{"formula": "K2HF", "sg": "P4/mmm", "xc": "GW (G0W0 from PBE)", "computed E_g [eV]": 6.92}
{"formula": "ordered Sn0.5Si0.5C", "sg": "P3m1", "xc": "MACE-MPA-0 (machine-learned potential)", "lowest Γ-point phonon frequency excluding acoustic modes (imaginary reported as negative) [cm^-1]": 73.19}
{"formula": "InGaAlAs3", "sg": "Cm", "xc": "PET-OMat-S+D3(BJ) (machine-learned potential)", "lowest Γ-point phonon frequency excluding acoustic modes (imaginary reported as negative) [cm^-1]": 38.00}
{"formula": "intermetallic Fe2CoCu", "sg": "P2/m", "case": "(001)-plane biaxial strain: +3.6%, cell clamped out of plane", "xc": "LDA (VWN)", "electronic density of states near the Fermi level (within about 0.2 eV) [states/eV per atom]": 1.034, "⟨v_F⟩ [10⁵ m/s]": 2.619, "spin polarization near E_F [%]": -61.83, "max. atomic spin moment m_s [μ_B]": 2.611}
{"formula": "intermetallic Rh3Co3Al2", "sg": "P-6m2", "xc": "LDA", "remark": "doubtful", "atomic volume [Å³/atom]": 12.0}
{"formula": "manganese germanide Mn3Ge", "sg": "Pm-3n", "case": "under uniaxial strain of -1% in the [001] direction", "experiment": "Mn3Ge (P63/mmc): ordered moment = 2.5 μB (for Mn, roughly, at 100 K, by neutron diffraction, on a powder)", "xc": "PBEsol", "electronic density of states near the Fermi level (within about 0.2 eV) [states/eV per atom]": 1.414, "spin polarization near E_F [%]": 40.05, "max. atomic spin moment m_s [μ_B]": 0.764, "energy difference ΔE with respect to the unstrained lattice [meV per atom]": 1.104, "uniaxial stress (tension positive) [GPa]": -2.813}
{"formula": "ordered Sn0.3Si0.7", "sg": "R3m", "case": "(0001)-plane biaxial strain: -3%, cell clamped out of plane", "xc": "r2SCAN", "electronic density of states near the Fermi level (within about 0.2 eV) [states/eV per atom]": 0.080}
{"formula": "LuH3O3", "sg": "P63", "xc": "PBEsol", "total (electronic + ionic) dielectric constant": 19.5}
{"formula": "RbNaH2O2", "sg": "Pm", "case": "+3% (001) biaxial strain", "xc": "r2SCAN", "energy difference ΔE with respect to the unstrained lattice [meV per atom]": 3.790, "mean in-plane normal stress in the tension-positive convention [GPa]": 1.183}
{"formula": "ZrSnS2Se2", "case": "free-standing 2D crystal, uniaxial strain of +1% parallel to the shortest primitive vector", "xc": "HSE03", "computed E_g [eV]": 0.26}
{"formula": "WTa3O8", "sg": "Cmmm", "case": "+1% biaxial strain in the (001) plane", "xc": "revPBE", "electronic density of states near the Fermi level (within about 0.4 eV) [states/eV per atom]": 0.429}
{"formula": "intermetallic MoPt", "sg": "P-6m2", "case": "-1% (0001) biaxial strain", "xc": "WC", "atomic volume [Å³/atom]": 14.9}